Calculated properties

crystal; space group; system; theory; cell volume per atom [A^3/atom]; expt.
rhombohedral Bi2TeI; R-3m, No. 166; -1.6% biaxial strain in the (0001) plane; rev-vdW-DF2; 37.5; -
magnesium metasilicate post-perovskite; Cmcm, No. 63; -; HSE06; 8.1; MgSiO3 (Pbca): volume = 10.39 Å³/atom (diffraction)
trigonal In3AlAs2Sb2; P3m1, No. 156; -; r2SCAN; 30.3; -
tetragonal HfTiGa4Al6 intermetallic; I-42m, No. 121; -; HSE06; 17.5; -
trigonal yttrium hafnium tantalum oxide YHfTaO6; P-31c, No. 163; -; vdW-DF-cx; 13.1; -
cubic NbV4Co intermetallic; F-43m, No. 216; -; r2SCAN; 14.1; -
trigonal Co7Ni2 intermetallic; P-31m, No. 162; -; PBEsol; 10.4; -
orthorhombic Ir3Pd5 intermetallic; Cmmm, No. 65; -; PET-MAD-S 1.6 (machine-learned potential); 14.6; -
orthorhombic Zn3HgSe2Te2; Amm2, No. 38; -; HSE06; 27.5; -
cubic PdAgZnAl intermetallic; F-43m, No. 216; -; r2SCAN+SOC; 14.8; -
monoclinic In4NP2As; Pm, No. 6; -; GFN1-xTB (tight binding); 24.3; -
orthorhombic strontium yttrium sodium selenide SrYNaSe3; Cmcm, No. 63; -; PET-OMAD-S (machine-learned potential); 25.8; -